Task: estimate the r²SCAN result for EuOsB4 (space group #65).
Answer: shear modulus 189 GPa and elastic modulus 439 GPa

Task: estimate the r²SCAN result for YbIr3B2 (space group P6/mmm).
Answer: V/N 13 Å³/atom

Task: estimate the r2SCAN+rVV10 result for CsSbTe2 (space group #166).
Answer: position of the strongest infrared absorption line 76 cm⁻¹, IR intensity of the strongest mode 1162 km/mol per formula unit, ΣI_IR/V (all modes) 9.60 km/mol per Å³ and ω_max(Γ) without LO-TO splitting 155 cm⁻¹

Task: estimate the r2SCANh result for YCuSe2 (space group P3m1).
Answer: theoretical band gap E_g 2.0 eV

Task: estimate the HSE result for Ra2CrTaO6 (space group #225).
Answer: theoretical band gap E_g 4.1 eV

Q: What does r²SCAN give for ZrCoAs (space group R3m)?
A: The density is 7.92 g/cm3, the energy relative to competing phases is 87 meV/atom, the cohesive energy per atom is 5.23 eV per atom and the electronic density of states at the Fermi level N(E_F) is 0.03 per eV per atom.

Q: What does GGA-PBE give for LaFe2Al2B (space group P4/mmm)?
A: The formation energy per atom is -0.4 eV per atom.

Q: What does r2SCAN+U give for Nd2MnPdO6 (space group P21/c)?
A: The V/N is 12 Å³/atom.

Task: estimate the r²SCAN result for Li6Cu2ZnO6 (space group #12).
Answer: V/N 10 Å³/atom

Task: estimate the r²SCAN result for ZrFe4Zn4Al4 (space group #139).
Answer: V/N 14 Å³/atom

Q: What does r2SCAN+U give for Ca2LaFe3O8 (space group #166)?
A: The net magnetization is 0.0 μB/atom.

Task: estimate the r²SCAN result for TiNbC2 (space group R-3m).
Answer: V/N 11 Å³/atom

Q: What does r2SCANh give for Na4Ga2SnO7 (space group P21)?
A: The theoretical minimum direct energy gap is 3.62 eV, the theoretical band gap with SOC is 3.62 eV, the density is 3.93 g/cm3 and the energy relative to competing phases is 96 meV/atom.

Q: What does r²SCAN give for GdWB2 (space group #12)?
A: The shear modulus is 130 GPa and the elastic modulus is 309 GPa.

Task: estimate the GGA-PBEsol result for U2MoB6 (space group Pbam) (compare: elements).
Answer: PBEsol equilibrium volume 10.52 Å³/atom, PBEsol formation enthalpy ΔH_f at 0 K -0.570 eV per atom and highest PBEsol on-site magnetic moment 0.00 μ_B

Q: What does r²SCAN give for Na2Pt2In (space group #15)?
A: The V/N is 22 Å³/atom.

Task: estimate the r2SCAN+rVV10 result for Sr4BiBr5 (space group #71).
Answer: V/N 36 Å³/atom

Task: estimate the GGA-PBE result for IrAl2 (space group #181).
Answer: V/N 14 Å³/atom

Q: What does r2SCAN+U give for RbCuMnF6 (space group P-4m2)?
A: The density is 4.18 g/cm3, the energy relative to competing phases is 63 meV/atom and the electronic density of states at the Fermi level N(E_F) is 0.13 per eV per atom.

Q: What does r²SCAN give for KYbLuF6 (space group P-6)?
A: The V/N is 13 Å³/atom.

Task: estimate the the RPA on the volume (on PBEsol's orbitals) result for LiInF4 (space group #60).
Answer: equilibrium volume V_0 within the random phase approximation (RPA) 11.57 Å³/atom
As measured, LiInF4 (Pbcn) has a volume of 11.54 Å³/atom (diffraction).

Q: What does r2SCAN+U give for Sr4MnRuO8 (space group #65) (remark: the magnetic order is undecided)?
A: The maximum atomic magnetic moment μ_max is 3.32 μ_B, the J_s is 0.00 T and the ferromagnetic stabilization energy relative to the lowest competing magnetic order is -21 meV per magnetic atom.

Q: What does r²SCAN give for BeSiAsP (space group #9)?
A: The V/N is 18 Å³/atom.

Task: estimate the r2SCAN+U result for TlMn3O6 (space group C2/m).
Answer: V/N 14 Å³/atom